Q: What does HSE06, corrected for spin-orbit coupling give for CdCl2-type nickelous iodide?
A: The enthalpy of formation is -0.61 eV atom⁻¹.
Experimentally, it has a formation enthalpy of -96.4 kJ/mol, or -0.333 eV per atom (at 298 K, from a review of thermodynamic data).

Q: What does PBE0 give for ICl (space group P21/c) (remark: it relaxed far from the starting structure)?
A: The enthalpy of formation is -0.15 eV atom⁻¹.
Experiment gives ICl (P21/c) a formation enthalpy of -35 kJ/mol, or -0.181 eV/atom (monoclinic).